Computed values

According to PET-OMAD-S (machine-learned potential), wurtzite InSb (P63mc) (+1% biaxial strain in the (0001) plane) (remark: without LO-TO splitting) has a highest optical phonon frequency at Γ of 170 cm^-1. When unstrained InSb (F-43m) is measured, the highest zone-centre phonon is 184.8 cm⁻¹.
At the MACE-MPA-0 (machine-learned potential) level, GaAlNP (Pmm2) (remark: without LO-TO splitting) shows a highest optical phonon frequency at Γ of 498 cm^-1.
According to SevenNet-0 (machine-learned potential), Mg3Pb5O8 (Imm2) (remark: doubtful: it relaxed to a cell whose proportions differ from the given one's by over 8%; without LO-TO splitting) has a highest optical phonon frequency at Γ of 556 cm^-1.
According to PBEsol, fluorite-type platinum dialuminide (+2% biaxial strain in the (001) plane) (remark: without LO-TO splitting) has a highest optical phonon frequency at Γ of 320 cm^-1.
According to r²SCAN+D3(BJ), MoSeTe (P-6m2) (remark: without LO-TO splitting) has a highest optical phonon frequency at Γ of 342 cm^-1.
At the PBE level, YTiAl2O6 (I-42m) (remark: without LO-TO splitting) shows a highest optical phonon frequency at Γ of 781 cm^-1.
At the r²SCAN level, hexagonal diamond Si (P63/mmc) (+1.6% uniaxial strain along [0001]) (remark: without LO-TO splitting) shows a highest optical phonon frequency at Γ of 510 cm^-1. In experiments on unstrained Si (4-layer polytype, P63/mmc), the highest zone-centre phonon is 516 cm⁻¹ (powder, Raman at room temperature).
According to SevenNet-l3i5 (machine-learned potential), Co3IrSi8 (Cmmm) (remark: without LO-TO splitting) has a highest optical phonon frequency at Γ of 380 cm^-1.